Computed values

CoCu2Ni [Cm] by PBEsol → mean density of states in a window of roughly ±0.2 eV centred on EF 0.916 states/eV per atom, Fermi velocity averaged over the Fermi surface 2.634 10⁵ m/s, spin polarization P close to the Fermi level -61.39 %, largest local magnetic moment (spin contribution) 1.603 μB
TaNbN2 [P-6m2, no. 187] by TPSS → mean density of states in a window of roughly ±0.2 eV centred on EF 0.067 states/eV per atom
FeCo2Pt [Pmmm, no. 47] by r²SCAN → mean density of states in a window of roughly ±0.2 eV centred on EF 0.821 states/eV per atom, Fermi velocity averaged over the Fermi surface 3.342 10⁵ m/s, spin polarization P close to the Fermi level -66.67 %, largest local magnetic moment (spin contribution) 2.907 μB
LiSn3O4 [Cmmm, no. 65], under an applied pressure of 20 GPa by LDA → mean density of states in a window of roughly ±0.2 eV centred on EF 0.258 states/eV per atom
Ru2Pt [Immm, no. 71] by SCAN → mean density of states in a window of roughly ±0.2 eV centred on EF 0.715 states/eV per atom, Fermi velocity averaged over the Fermi surface 5.408 10⁵ m/s
Mo3Sn [P63/mmc, no. 194] by PW91 → mean density of states in a window of roughly ±0.2 eV centred on EF 0.624 states/eV per atom
Ba2FeVO6 [Pmm2, no. 25], -2.4% axial strain along [100] at fixed cross-section by PBEsol → mean density of states in a window of roughly ±0.2 eV centred on EF 0.265 states/eV per atom, spin polarization P close to the Fermi level -41.52 %, largest local magnetic moment (spin contribution) 3.120 μB, strain energy per atom 6.880 meV atom⁻¹, uniaxial stress σ (positive in tension) -7.310 GPa
Pt2Si [P-62m], at 5 GPa by r²SCAN → mean density of states in a window of roughly ±0.2 eV centred on EF 0.206 states/eV per atom
molybdenum [Im-3m, no. 229] by rSCAN → mean density of states in a window of roughly ±0.2 eV centred on EF 0.547 states/eV per atom, Fermi velocity averaged over the Fermi surface 8.546 10⁵ m/s
InB2PAs2 [P3m1] by PBEsol → mean density of states in a window of roughly ±0.2 eV centred on EF 0.133 states/eV per atom
TiTaWMo [Cmm2, no. 35], +0.8% isotropic strain within the (010) plane by LDA → mean density of states in a window of roughly ±0.2 eV centred on EF 1.046 states/eV per atom, strain energy per atom 1.743 meV atom⁻¹, average of the two in-plane principal stresses (tension taken as positive) 2.464 GPa
ZrCuSi2 [P4/nmm, no. 129], -3% equibiaxial strain in (001), other strain components zero by r²SCAN → mean density of states in a window of roughly ±0.2 eV centred on EF 0.341 states/eV per atom, strain energy per atom 32.04 meV atom⁻¹, average of the two in-plane principal stresses (tension taken as positive) -11.87 GPa
TiMoN2 [P-3m1, no. 164] by TPSS → mean density of states in a window of roughly ±0.2 eV centred on EF 0.284 states/eV per atom, Fermi velocity averaged over the Fermi surface 3.665 10⁵ m/s
Cd2Si2As3Cl3 [Cm, no. 8] by revPBE → mean density of states in a window of roughly ±0.2 eV centred on EF 0.145 states/eV per atom
SrCaAl2O6 [P4/mmm], -1.5% uniaxial strain along [001] by LDA (VWN) → mean density of states in a window of roughly ±0.2 eV centred on EF 0.644 states/eV per atom
RbLaMnO3 [Imm2, no. 44], under an applied pressure of 2 GPa by PBE → mean density of states in a window of roughly ±0.2 eV centred on EF 0.169 states/eV per atom, spin polarization P close to the Fermi level -12.90 %, largest local magnetic moment (spin contribution) 3.237 μB
copper antimony diselenide [P3m1, no. 156] by PBEsol → mean density of states in a window of roughly ±0.2 eV centred on EF 0.408 states/eV per atom, Fermi velocity averaged over the Fermi surface 4.145 10⁵ m/s
RuSi [Fm-3m] by r²SCAN (remark: doubtful) → mean density of states in a window of roughly ±0.2 eV centred on EF 0.246 states/eV per atom
cobalt metal [Fm-3m, no. 225] by PBE → mean density of states in a window of roughly ±0.2 eV centred on EF 1.174 states/eV per atom, Fermi velocity averaged over the Fermi surface 3.743 10⁵ m/s, spin polarization P close to the Fermi level -73.58 %, VRH shear modulus G 103.1 GPa, polycrystalline Young's modulus (Hill) 266.1 GPa, C11 295.1 GPa; vs experiment: Young's modulus = 199.7 GPa (β (fcc), 298 K), C11 = 225 GPa (298 K); Co (P63/mmc): shear modulus = 76.532 GPa
CaF2-type cobalt disilicide by PBEsol → mean density of states in a window of roughly ±0.2 eV centred on EF 0.341 states/eV per atom, Fermi velocity averaged over the Fermi surface 7.549 10⁵ m/s, VRH shear modulus G 71.70 GPa, polycrystalline Young's modulus (Hill) 191.6 GPa, C11 260.6 GPa, C12 161.9 GPa; vs experiment: Young's modulus = 160 GPa, C11 = 225 GPa (single crystal, 298 K, ultrasonic), C12 = 138 GPa (single crystal, 298 K, ultrasonic)
Ni2InBi [P4mm, no. 99], under an applied pressure of 12 GPa by PBE → mean density of states in a window of roughly ±0.2 eV centred on EF 0.407 states/eV per atom, Fermi velocity averaged over the Fermi surface 5.327 10⁵ m/s
MnCoNi6 [R-3m, no. 166] by PBEsol → mean density of states in a window of roughly ±0.2 eV centred on EF 1.358 states/eV per atom, spin polarization P close to the Fermi level -37.20 %, largest local magnetic moment (spin contribution) 3.114 μB
calcium subnitride [R-3m, no. 166] by r2SCAN+D3(BJ) → mean density of states in a window of roughly ±0.2 eV centred on EF 0.271 states/eV per atom, Fermi velocity averaged over the Fermi surface 5.091 10⁵ m/s
Au4NiIn2Sn [Pmm2] by PBEsol (remark: doubtful) → mean density of states in a window of roughly ±0.2 eV centred on EF 0.444 states/eV per atom